First-principles data

Si2GeSn in I2_12_12_1, orthorhombic, lead substituting for silicon (next to 2 Ge and 2 Si), 1 in 16 | r2SCAN+rVV10 | theoretical widest gap near the Fermi level: 0.366 eV | theoretical gap between filled and empty levels: 0.366 eV
FeZrBr6 in C2/m, monoclinic | rVV10 | lattice constant a: 6.602 Å | lattice constant b: 11.44 Å | lattice constant c: 6.233 Å
MgPt2 in I4_1/amd, tetragonal, aluminum substituting for magnesium, 1 in 8 | LDA | density of states within about 0.4 eV of the Fermi level: 0.449 states/eV per atom
ScPtPdZn in I-4m2, (100) surface, 4.1 Å film | r2SCAN | density of states within about 0.2 eV of the Fermi level: 0.429 states/eV per atom
CaPdIn2 in Cmcm, orthorhombic | HSE06 | density of states within about 0.2 eV of the Fermi level: 0.344 states/eV per atom
MgRh2Si in P4/mmm, tetragonal | LDA | density of states within about 0.4 eV of the Fermi level: 0.352 states/eV per atom
WTe2 in P-6m2, hexagonal, 2D form, 2 layers | r2SCAN+rVV10 | mean distance to the nearest neighbour: 2.722 Å | height between the outermost atoms: 10.71 Å | mean spacing of the layers: 7.112 Å
InAl2AsSb2 in Imm2, orthorhombic, gallium substituting for aluminum, 1 in 18 | AM05 | theoretical widest gap near the Fermi level: 0.634 eV | theoretical gap between filled and empty levels: 0.634 eV
ScIn3Ga2Al4N10 in C2 | MS0 | mean electron mass: 0.25 electron masses
Mg2Al2Se3Te2 in P-3m1, trigonal | PBEsol+D3(BJ) | hole mass (harmonic mean over directions): 0.517 m_e | shear modulus (Hill average): 22.89 GPa | Young's modulus (Hill average): 58.35 GPa | elastic constant C11: 84.79 GPa | elastic constant C12: 31.14 GPa
Ba2Ag2NiO2Se2 in I4/mmm, tetragonal | r2SCAN+rVV10 | density of states within about 0.4 eV of the Fermi level: 0.165 states/eV per atom | spin polarisation near the Fermi level: -70.53 % | largest spin moment on one atom: 1.517 μB
monoclinic CsSnCl3 in P2_1/c, monoclinic, (001) face, 7.7 Å film | HSE06 | electron affinity: 2.52 eV [measured: CsSnCl3 (Pm-3m): electron affinity = 3.47 eV (film, IPES aligned with DFT DOS)]